Computed values

compound, symmetry, experiment, functional, cell volume per atom [Å³/atom]
Zr2TiNi4P4, "Pm, no. 6", -, r2SCAN, 14.2
Sr2Al3Ge, Pmm2, -, r2SCAN, 26.9
C12H14N2NiO8, "P-1, no. 2", -, r2SCAN+rVV10, 8.9
Sc5Ir4Ag, "P4/mmm, no. 123", -, r2SCAN, 17.2
WMoRh, "I4mm, no. 107", -, r2SCAN, 15.0
Ca2Ag2Si, "C2/c, no. 15", -, r2SCAN, 22.4
YSc2Zn3, "P4/mmm, no. 123", -, r2SCAN, 19.8
La6GeSi2Br3, C2/m, -, r2SCAN+rVV10, 30.2
C13H17FO2, "C2, no. 5", -, r2SCAN+rVV10, 8.8
CoTiNbO6, "P42nm, no. 102", -, r2SCAN+U, 10.3
CaSb3O4Br3, "I4mm, no. 107", -, r2SCAN+rVV10, 19.1
LaMgAg2Au4, "R-3m, no. 166", -, r2SCAN, 20.4
Sr2Co(OH)6, "P21/c, no. 14", "volume = 9.54 Å³/atom (298 K, diffraction)", r2SCAN+U, 9.5
BaCu2BiSb, P4/nmm, -, r2SCAN+rVV10, 24.2
Y2Pd4ZnGe3, "P-4m2, no. 115", -, r2SCAN, 18.1
HgThCl6, "R-3, no. 148", -, r2SCAN+rVV10, 28.0